DFT results

Compound & Symmetry & Case & measured & Functional & Remark & Highest optical phonon frequency at Γ [cm⁻¹] \\
\hline
Cd1 O1 & P42/mnm, no. 136 & - & Cd1 O1 (rocksalt, Fm-3m): highest zone-centre phonon = 262 cm⁻¹ (infrared measurements) & BLYP & without LO-TO splitting & 481 \\
CsCl-type OsSi & - & - & - & PET-OMat-S (machine-learned potential) & without LO-TO splitting & 222 \\
Pb2SSe & P4/nmm & - & - & r²SCAN+rVV10 & without LO-TO splitting & 185 \\
Ag4 Al1 Sr5 & P4/mmm, no. 123 & - & - & SevenNet-l3i5 (machine-learned potential) & without LO-TO splitting & 135 \\
Mo1 O12 Re3 & P4/mmm, no. 123 & - & - & PET-MAD-S 1.6 (machine-learned potential) & without LO-TO splitting & 1049 \\
In1 N4 Sc2 Y1 & I-4m2, no. 119 & - & - & PBEsol & without LO-TO splitting & 508 \\
Al2 Au2 Th1 & P4/nmm, no. 129 & biaxially strained by -1.5% in the (110) plane & - & PBEsol & without LO-TO splitting & 360 \\
rutile (TiO2) & - & - & highest zone-centre phonon = 826 cm⁻¹ (rutile, single crystal, B2g mode) & PBEsol & without LO-TO splitting & 794 \\
K1 Li1 N2 Sn1 & P-4m2, no. 115 & biaxially strained by +0.5% in the (100) plane & - & PET-OMat-S (machine-learned potential) & without LO-TO splitting & 524 \\
Re2Pb & I4/mmm & - & - & PET-OMAD-S (machine-learned potential) & without LO-TO splitting & 203 \\
Ag1 Al1 Au1 & R3m, no. 160 & - & - & PET-OMAD-S (machine-learned potential) & without LO-TO splitting & 299 \\
Cd1 Te3 Zn2 & I-4m2, no. 119 & +4.5% [001]/[110] shear strain & - & PET-MAD-S 1.6 (machine-learned potential) & without LO-TO splitting & 185 \\
Al1 Bi1 Ga1 P1 & Pmm2, no. 25 & - & - & PET-MAD-S 1.6 (machine-learned potential) & without LO-TO splitting & 381 \\
Cd1 Si1 Zn1 & P-6m2, no. 187 & - & - & PET-MAD-S 1.6 (machine-learned potential) & without LO-TO splitting & 308 \\
Ca1 Ga1 H1 Sn1 & P3m1, no. 156 & - & - & PBE+D3 & without LO-TO splitting & 1269 \\
zinc blende CdSe & - & under 8 GPa & CdSe (zincblende, F-43m) at ambient pressure: zone-centre TO phonon = 169 cm⁻¹ (300 K) & PBEsol & without LO-TO splitting & 204 \\
Al1 S1 Se1 Tl1 & R3m, no. 160 & keeping the TlGaSSe lattice & - & PBEsol & without LO-TO splitting & 350 \\
ordered Hf0.75Ti0.25Ge & Cmmm, no. 65 & - & - & MACE-MPA-0 (machine-learned potential) & without LO-TO splitting & 217 \\
alpha-LiAlO2 & - & [0001] axis strained uniaxially by -1% & - & PBE & without LO-TO splitting & 704 \\
Cr2 Tl1 & I4/mmm, no. 139 & biaxially strained by +3% in the (001) plane & - & PBEsol & without LO-TO splitting & 309 \\
L12 Cu3Ag & Pm-3m, no. 221 & biaxially strained by +2% in the (001) plane & - & r2SCAN & without LO-TO splitting & 220 \\
NbFeSb half-Heusler & - & +2.25% [001]/[110] shear strain & - & PBEsol & without LO-TO splitting & 279 \\
Ag1 K2 S4 Sb1 & Fddd, no. 70 & - & - & revPBE & without LO-TO splitting & 363 \\
Cu2GaAlO4 & P-3m1 & - & - & SevenNet-l3i5 (machine-learned potential) & without LO-TO splitting & 760 \\